r²SCAN gives Al$_{2}$MgN$_{2}$F$_{2}$ (F-43m, cubic) a calculated minimum direct band gap of 1.585 eV.
GW (G₀W₀@PBE) gives NaCl-type CsI (+1% biaxial strain in the (111) plane) a calculated minimum direct band gap of 5.954 eV. Measurements on unstrained CsI (B2 (CsCl-type), Pm-3m) find a band gap of 6.3 eV.
PBEsol gives a sheet of In3GaS4 (+1% biaxial strain in its plane) a calculated minimum direct band gap of 1.883 eV.
HSE06@PBE gives AgNaClBr (R3m, rhombohedral) (+0.75% biaxial strain in the (0001) plane) a calculated minimum direct band gap of 3.713 eV.
GW (G₀W₀@PBE) gives anatase TiO$_{2}$ (I4$_{1}$/amd, tetragonal) a calculated minimum direct band gap of 3.943 eV. As measured, it has a smallest direct gap of 3.5 eV (anatase).
HSEsol gives NbPb$_{2}$ScO$_{6}$ (Amm2, orthorhombic) (-0.5% biaxial strain in the (001) plane) a calculated minimum direct band gap of 3.792 eV. In the lab, unstrained NbPb2ScO6 (alloy, Pm-3m) shows a band gap of 3.2 eV (optical absorption edge).
PBE gives HfTi3O8 (Cm) (+2.4% biaxial strain in the (010) plane, other dimensions held) a calculated minimum direct band gap of 2.974 eV.
PBE gives Ti$_{3}$CaSr$_{2}$O$_{9}$ (Cmmm, orthorhombic) (+1% uniaxial strain along [010]) a calculated minimum direct band gap of 2.241 eV.
PBEsol predicts that an isolated sheet of Sn$_{2}$HfS$_{3}$Se$_{3}$ has a calculated minimum direct band gap of 0.925 eV.
RPBE gives Zn$_{4}$MgSe$_{2}$Te$_{3}$ (I-4m2, tetragonal) (on the lattice of MgCd4Se2Te3) a calculated minimum direct band gap of 0.649 eV.
PBEsol predicts that InYF$_{6}$ (P4/mmm, tetragonal) (+1.5% biaxial strain in the (110) plane, other dimensions held) has a calculated minimum direct band gap of 4.581 eV.
PBEsol predicts that NbTaO$_{5}$ (C2/m, monoclinic) (at 6 GPa) has a calculated minimum direct band gap of 2.170 eV.
PBE0 gives double perovskite InAgCs$_{2}$F$_{6}$ (Fm-3m, cubic) a calculated minimum direct band gap of 4.765 eV.
optB88-vdW gives Cd$_{6}$SeTe$_{5}$ (P3m1, trigonal) a calculated minimum direct band gap of 0.355 eV.
HSE06 gives vacancy-ordered double perovskite Cs2PbCl6 (Fm-3m) a calculated minimum direct band gap of 2.475 eV.
r²SCAN gives BN (P63/mmc) (started as NiAs type) a calculated minimum direct band gap of 5.577 eV. As measured, BN (hexagonal (layered), P63/mmc) has a smallest direct gap of 6.42 eV (film, 300 K, photocurrent excitation spectroscopy).
HSE06@PBE gives monoclinic HfO$_{2}$ (-0.5% biaxial strain in the (010) plane) a calculated minimum direct band gap of 5.972 eV. As measured, unstrained HfO2 (monoclinic, P21/c) has a smallest direct gap of 5.61 eV (powder, 300 K, diffuse reflectance).
PBE gives Na4H3F (Pm-3m) (+0.5% uniaxial strain along [110]) a calculated minimum direct band gap of 4.721 eV.
rSCAN gives TaYO$_{4}$ (P-4m2, tetragonal) a calculated minimum direct band gap of 3.333 eV. Measurements on TaYO4 (C2/c) find an optical gap of 5.0 eV (single crystal, absorption edge from Tauc plots of polarized transmittance).
PBE+D3(BJ) predicts that SnGe$_{3}$Si$_{2}$N$_{8}$ (Pm, monoclinic) (+1.5% uniaxial strain along [100]) has a calculated minimum direct band gap of 1.989 eV.
HSE06@PBE gives Sn$_{2}$GeTe$_{3}$ (P-3m1, trigonal) a calculated minimum direct band gap of 0.358 eV.
HSE06 gives SnZrS$_{4}$ (P-3m1, trigonal) a calculated minimum direct band gap of 2.336 eV.
HSEsol predicts that ZrHfS$_{4}$ (P-3m1, trigonal) (+1.6% biaxial strain in the (0001) plane) has a calculated minimum direct band gap of 2.130 eV.
PBE predicts that GaIn$_{3}$P$_{4}$ (Pm, monoclinic) has a calculated minimum direct band gap of 0.519 eV. In experiments on In0.75Ga0.25P (P63mc), the band gap is 1.6 eV (nanostructure, 10 K, photoluminescence assigned to band-to-band emission).